| Crystal | Space group | Case | lab value | Method | Remark | Result |
|---|---|---|---|---|---|---|
| Mg2SeTe | P3m1, trigonal | 1.5 GPa | - | SCAN | - | volume 28.7 Å³/atom |
| GaIn3As3Sb | P3m1 | - | - | r2SCAN | - | formation energy -0.30 eV/atom |
| V2NAs | P6_3/mmc, hexagonal | - | - | MS-PBEl | - | volume 11.6 Å³/atom |
| Ba2GaNbO6 | Fm-3m, cubic | -1.5% (111) biaxial strain | - | r2SCAN+D3(BJ)-ATM | - | volume 12.7 Å³/atom |
| Rb2KCu3Cl6 | C2/m, monoclinic | - | - | PBEsol | - | static dielectric constant 3.5 |
| titanium(III) nitride | - | -1% (111) biaxial strain | - | PBEsol | without LO-TO splitting | highest zone-center phonon frequency 551 cm-1 |
| Ba2SrWO6 | C2/m, monoclinic | - | - | r2SCAN+D3(BJ)-ATM | - | calculated band gap 3.32 eV |
| Ti2Ni3Al | P4/mmm, tetragonal | - | - | r2SCAN | - | formation energy -0.46 eV/atom |
| SrCu2Al3 | P6/mmm | - | - | SevenNet-l3i5 (machine-learned potential) | - | lowest optical phonon at the zone centre (negative if imaginary) 95.68 cm⁻¹ |
| InGaPAs | Pmm2, orthorhombic | - | - | AFQMC | - | cohesive energy 3.363 eV/atom |
| LiRu2Si | Fm-3m, cubic | - | - | HISS | - | density of states within about 0.2 eV of the Fermi level 0.778 states/eV per atom; mean Fermi velocity 6.194 10⁵ m/s |
| ScZr4TaSi4 | P4/m, tetragonal | - | - | r2SCAN | - | resistivity from phonons at 300 K (in the basal plane) 55.45 μΩ cm; resistivity from phonons at 300 K (along c) 68.97 μΩ cm; electron-phonon coupling constant λ 0.434; electrons' mean free path at 300 K 3.490 nm |
| MgSn2GeO4 | I4mm, tetragonal | - | - | optB88-vdW | doubtful: the cell and its end members may not have kept one structure | energy of mixing from MgSn3O4 and MgGe3O4 in the I4mm structure 13.02 meV/atom |
| Mg2LaAgF8 | I4/mmm, tetragonal | - | - | r2SCAN | - | mean electron effective mass 0.60 m_e |
| WC-type zirconium monotelluride | - | +0.8% (10-10) biaxial strain | - | PBEsol | - | lowest optical phonon at the zone centre (negative if imaginary) 203.8 cm⁻¹ |
| dicopper tin trisulfide | Cc, monoclinic | -1% [001] uniaxial strain | - | r2SCAN | without LO-TO splitting | highest zone-center phonon frequency 356 cm-1 |
| Zn3SSeTe | Cm | - | - | r2SCANh | - | calculated band gap 2.20 eV |
| Pd2CuSn2 | C2/m, monoclinic | - | - | HSE06 | - | calculated band gap 0.00 eV |
| In2GaAlP4 | P3m1, trigonal | - | Al0.25Ga0.25In0.5P (alloy, F-43m): band gap 2.25 eV (disordered alloy, at direct-indirect crossover composition) | HSE06 | - | calculated band gap 1.62 eV |
| strontium disulfide | I4/mcm, tetragonal | 4.5 GPa | - | HSE06 | - | calculated smallest direct gap 2.911 eV |
| CuAu-I-type PtMn | - | +0.8% [001] uniaxial strain | unstrained PtMn (P4/mmm): ordered moment 4.3 μB (powder, for Mn, 295 K, neutron diffraction) | rev-vdW-DF2 | doubtful: the run may have ended in a false, metastable or unconverged electronic or spin state | density of states within about 0.4 eV of the Fermi level 0.575 states/eV per atom; largest spin moment on one atom 3.597 μB |
| CaBi2ZrO6 | R3 | - | - | PBEsol | - | formation energy -2.29 eV/atom |
| TiGe3C4 | P3m1, trigonal | - | - | PBEsol+DMFT | - | largest lasting moment of a d shell in the paramagnet 0.000 μB; largest instantaneous moment of a d shell 1.454 μB |
| Fe2CoPb | F-43m, cubic | - | - | BEEF-vdW | - | formation energy 0.38 eV/atom |